Calculated properties

At the DFT-PBEsol level, InTaF6 in Fm-3m shows a lowest q = 0 optical phonon frequency ν_opt (minus sign if imaginary) of -29.66 cm^-1, an average ε_∞ of 2.128, a long-wavelength refractive index n_∞ averaged over polarisation directions of 1.459 and a Δn (n_e − n_o) of 0.000.
At the DFT (LDA) level, GeF4 in I-43m (at 3 GPa) shows a cell volume per atom of 12 Å3/atom. As measured, GeF4 (I-43m) at ambient pressure has a volume of 16.50 Å³/atom (diffraction).
At the DFT-PBEsol level, Ta2AlC in R3m (on the lattice of Ta2InC) shows an electronic density of states near the Fermi level (within about 0.2 eV) of 0.379 states/eV per atom and a ⟨v_F⟩ of 5.145 10⁵ m/s.
According to PET-OMat-S (machine-learned potential), SrCa3Rh6Zn2 in R3m has a bulk modulus of 97 GPa.
At the PET-MAD-S 1.6 (machine-learned potential) level, KBC in P63/mmc shows a lowest q = 0 optical phonon frequency ν_opt (minus sign if imaginary) of 114.4 cm^-1.
At the DFT-r2SCAN level, CGe in Pmm2 shows a cell volume per atom of 12 Å3/atom.
According to DFT-HSE06, ScIn2Al in P4/mmm (on the lattice of YIn2Al) has a lowest q = 0 optical phonon frequency ν_opt (minus sign if imaginary) of 72.86 cm^-1.
At the HSE12s level, rutile-type zirconium oxide in P42/mnm (+3% biaxial strain in the (001) plane, other dimensions held) shows a calculated lowest direct band-gap energy E_dir of 5.356 eV. In the lab, unstrained ZrO2 (monoclinic, P21/c) shows a smallest direct gap of 5.3 eV (electron energy loss spectroscopy).
According to DFT-r2SCAN, InGa3AsSb3 in Pm has a largest normal-mode wavenumber at the simulation cell's Brillouin-zone center of 224.3 cm^-1.
At the PET-OMat-S (machine-learned potential) level, LaCo2Ga2B in P4/mmm (+1.12% shear strain between [100] and [001]) (remark: without LO-TO splitting) shows an ω_max(Γ) of 528 cm^-1.
According to DFT (LDA), Ta4Nb3 in P6/mmm has an enthalpy of formation of 0.2 eV/atom.
According to rVV10, In3Te4 in R-3m (-0.5% biaxial strain in the (0001) plane) has a lowest q = 0 optical phonon frequency ν_opt (minus sign if imaginary) of 16.48 cm^-1.